Formula  Symmetry  System  Method  Remark  Atomic volume [Å³/atom]  experimental value
CaZn2O3  Pmmn  -  PET-OMat-S (machine-learned potential)  -  11.9  -
titanium dichloride (TiCl2)  Fmm2  +0.5% biaxial strain in the (010) plane  HSE06+D3  -  19.3  -
Y3Ir2AgIn3  P-62m  at 8 GPa  r²SCAN  -  20.3  -
TiWPtCu  Pm  -  GGA-PBEsol  -  14.5  -
In3Ga3Al4P6Bi4  Cm  -  PET-OMat-S (machine-learned potential)  -  27.1  -
In3Ga2P4As  I-4m2  at 1.5 GPa  HSE  -  23.5  -
ZrNb4Co  P4/mmm  -  r²SCAN  -  17.4  -
Pb6IrO  P-31m  -  r2SCAN+rVV10  -  26.0  -
Pd2AuMg  P42/mmc  -  PET-MAD-S 1.6 (machine-learned potential)  -  16.0  -
Ag12In3Bi  Im-3m  -2.4% uniaxial strain along [001]  GGA-PBEsol  -  18.2  -
Re3Pt12Ni  P4/mmm  -  r²SCAN  -  15.0  -
IrPb  Cmcm  -  SevenNet-l3i5 (machine-learned potential)  -  21.7  IrPb (P63/mmc): volume = 19.21 Å³/atom (diffraction)
Ca3Au2Cd2Sb4  P-3m1  -  r²SCAN  -  27.2  -
Pb3SrTa2O9  P-3m1  -  HSE  -  15.7  -
Ti2N2S  Cmc2_1  +1% uniaxial strain along [001]  GGA-PBEsol  -  17.8  -
hexagonal close-packed nickel  -  -  DFT-LDA  -  10.1  Ni (Fm-3m): volume = 10.94 Å³/atom (293 K, diffraction)
Sc3Au2Al4  C2/m  -  r2SCAN+SOC  -  18.3  -
RbPtO6I  P312  -  TM  -  16.5  -
LuFeC2  P4/nmm  -  r2SCAN+rVV10  -  10.9  -
Cs2MgIBr3  Immm  at 1.5 GPa  HSE  -  37.4  -
Ta2Nb9  C2/m  -  r²SCAN  -  18.0  -
orthorhombic antiperovskite Ca3SiO  Pnma  -  GGA-PBEsol  -  20.3  volume = 20.98 Å³/atom (diffraction)
Pb2CdS2Se  Immm  -  GGA-PBEsol  -  24.5  -
Au  R-3m  -  r²SCAN  -  17.6  Au (Fm-3m): volume = 16.88 Å³/atom (293 K, diffraction)
DyPtPb  F-43m  -  MS-B86bl  not the ground state  25.2  -
Mg3PdAu5Zn3  Imm2  +0.5% uniaxial strain along [100]  CHGNet 0.3.0 (machine-learned potential)  -  16.8  -
Y4Ir7Pb6  Im-3m  -  HSE  -  20.3  -
A15 V3Pt  Pm-3n  -3% uniaxial strain along [111]  MEAM (force field)  -  13.9  unstrained V3Pt (Pm-3n): volume = 13.89 Å³/atom (diffraction)
SnTaSe4  C2/m  -  rev-vdW-DF2  -  24.8  -
HfV2SnS8  P2/m  spins alternating (001) planes  rVV10  -  20.7  -
Pt2Al3  P6_3/mmc  at 3 GPa  DFT-LDA  -  16.3  -
C4H5BrClN3  P-1  at 0.5 GPa  r2SCAN+rVV10  -  11.3  C4H5BrClN3 (P-1) at ambient pressure: volume = 11.97 Å³/atom (158 K, diffraction)